PET-OMAD-S (machine-learned potential) run on rhombohedral GaAl₄As₃N₂ [R3m] finished: formation energy = -0.35 eV per atom
PBEsol+DMFT run on orthorhombic Co₃Al₂Ge [Cmmm] finished: largest lasting moment of a d shell in the paramagnet = 0.300 μB, largest instantaneous moment of a d shell = 1.348 μB, mass enhancement of the quasiparticles = 1.601
r²SCAN+rVV10 run on tetragonal Lu₂ScInO [P4/mmm], cell parameters taken from Y₂ScInO finished: density of states within about 0.2 eV of the Fermi level = 0.777 states/eV per atom
DFT (r2SCAN) run on AgCu2AsTe4 [Pmn21] finished: density of states within about 0.4 eV of the Fermi level = 0.342 states/eV per atom, shear modulus (Hill average) = 19.06 GPa, Young's modulus (Hill average) = 50.91 GPa, Poisson's ratio (Hill average) = 0.336, longitudinal speed of sound in a polycrystal = 3.559 km/s, transverse speed of sound in a polycrystal = 1.771 km/s
DFT (PBEsol) run on orthorhombic CdZnGe [Cmcm] (remark: doubtful: the cell's symmetry or starting geometry may have kept it from a lower structure) finished: volume = 19.6 Å³ per atom
r²SCANh run on AuBiOSe [P4/nmm] finished: calculated smallest direct gap = 1.230 eV
BEEF-vdW run on orthorhombic BaSrPd₂Al₄ [Amm2] finished: density of states within about 0.2 eV of the Fermi level = 0.449 states/eV per atom
rVV10 run on AuTe2S [Cm] finished: density of states within about 0.2 eV of the Fermi level = 0.437 states/eV per atom, mean Fermi velocity = 5.506 10⁵ m/s
DFT (PBEsol) run on trigonal ZrGe₂O₆ [P3̄1m] finished: volume = 10.5 Å³ per atom
DFT (PBEsol) run on tetragonal MgIn₂SnAs₄ [I4̄2m], (001) plane strained biaxially by +1% finished: lowest optical phonon at the zone centre (negative if imaginary) = 54.19 cm⁻¹
hybrid DFT (HSE06) run on orthorhombic Y₂RuSi [Amm2] finished: lowest optical phonon at the zone centre (negative if imaginary) = 102.3 cm⁻¹
DFT (r2SCAN) run on orthorhombic LiSb₃O₄F₂ [Amm2] (remark: without LO-TO splitting) finished: highest zone-center phonon = 670 cm⁻¹
PBEsol+U run on trigonal LaMnSbO₆ [P312] finished: calculated band gap = 2.10 eV
vdW-DF3-opt2 run on NaCl-type magnesium telluride finished: volume = 26.2 Å³ per atom; vs observed: MgTe (P63mc): volume = 32.42 Å³/atom (diffraction)
PET-OMAD-S (machine-learned potential) run on orthorhombic Hf₃TiCN₃ [Pmm2] (remark: without LO-TO splitting) finished: highest zone-center phonon = 659 cm⁻¹
HSE12s run on rhombohedral LaAuGa₂ [R3̄m] finished: calculated band gap = 0.00 eV
DFT (r2SCAN) run on PdAgO2 [P63/mmc] (remark: doubtful) finished: formation energy = -0.34 eV per atom
PET-OMAD-S (machine-learned potential) run on LaY2NC2 [P-3m1], -2% biaxial strain in the (0001) plane finished: volume = 16.1 Å³ per atom
rev-vdW-DF2 run on tetragonal Fe₅Ni [P4/mmm] (remark: not the ground state; doubtful: it includes the strain energy of another functional's geometry) finished: formation energy = 0.08 eV per atom
optB88-vdW run on In2Te5 [I4/m], -1.5% biaxial strain in the (001) plane finished: calculated band gap = 0.93 eV
revTPSS run on cubic cerium dioxide, +1.5% uniaxial deformation along [001], cell otherwise fixed finished: energy relative to the unstrained cell = 2.907 meV/atom, uniaxial stress, positive in tension = 5.040 GPa
PET-OMat-S (machine-learned potential) run on tetragonal LaSc₂Ga₂ [I4/mmm] finished: elastic constant C44 = 40.20 GPa, Poisson's ratio (Hill average) = 0.274, longitudinal speed of sound in a polycrystal = 4.564 km/s, transverse speed of sound in a polycrystal = 2.548 km/s, elastic Debye temperature = 291.4 K
WC run on tetragonal ZrRh₂Cu [P4/mmm] finished: density of states within about 0.2 eV of the Fermi level = 0.874 states/eV per atom, mean Fermi velocity = 2.970 10⁵ m/s
DFT (PBEsol) run on cubic CsK₂As [Fm3̄m] finished: calculated smallest direct gap = 1.005 eV